Simulation summary

caesium tetrachloroaluminate (#62)
functional: r²SCAN+rVV10
cell volume per atom: 31.0 Å^3/atom
measured: volume = 32.35 Å³/atom (diffraction)

perovskite potassium trifluoromagnesate (#221)
functional: r²SCAN0
magnetic moment: 0.00 Bohr magnetons per atom

Cs$_2$KSbF$_6$ (#129)
functional: HSE
calculated E$_{gap}$: 5.85 eV

iron(IV) fluoride (#136)
functional: r²SCAN+U
calculated E$_{gap}$: 1.28 eV

NaLiO (I4/mmm)
functional: r²SCANh
magnetic moment: 0.00 Bohr magnetons per atom

LiLuO2 (C2/c)
functional: r²SCAN
ΔH$_f$: -3.13 eV/atom

Fe$_5$TiNbO$_{12}$ (iron titanium niobium oxide) (#146)
functional: r²SCAN+rVV10
D$_{calc}$: 5.02 g cm⁻³
cohesive energy per atom: 5.88 eV/atom

Sr$_3$BiMn$_3$N$_3$ (strontium bismuth manganese nitride) (#69)
functional: r²SCAN
cell volume per atom: 19.2 Å^3/atom

potassium pyrosulphate (#1)
functional: GGA-PBE
cell volume per atom: 17.7 Å^3/atom
measured: K2S2O7 (C2/c): volume = 14.95 Å³/atom (diffraction)

BaY$_2$TiO$_6$ (barium yttrium titanium oxide) (#4)
functional: r²SCAN
cell volume per atom: 15.5 Å^3/atom

Lu$_2$HfO$_5$ (lutetium hafnium oxide) (#15)
functional: r²SCAN
D$_{calc}$: 9.32 g cm⁻³
cohesive energy per atom: 7.45 eV/atom

ordered Sn$_{0.25}$Si$_{0.75}$S$_2$ (#1)
functional: HSE
calculated direct band gap: 3.74 eV

SrAgSb (strontium silver antimonide) (#194)
functional: r²SCAN+rVV10
cell volume per atom: 28.0 Å^3/atom
measured: volume = 27.93 Å³/atom (diffraction)

Li2ThP2 (P-3m1)
functional: r²SCAN+rVV10
magnetic moment: 0.00 Bohr magnetons per atom

F6Rb2Th (P-62m)
functional: r²SCAN0
magnetic moment: 0.00 Bohr magnetons per atom

Heusler Au2ZrIn (Fm-3m)
functional: r²SCAN
D$_{calc}$: 12.84 g cm⁻³
energy relative to the most stable decomposition products: 29 meV atom⁻¹
cohesive energy per atom: 4.26 eV/atom
density of states at the Fermi energy: 0.31 per eV per atom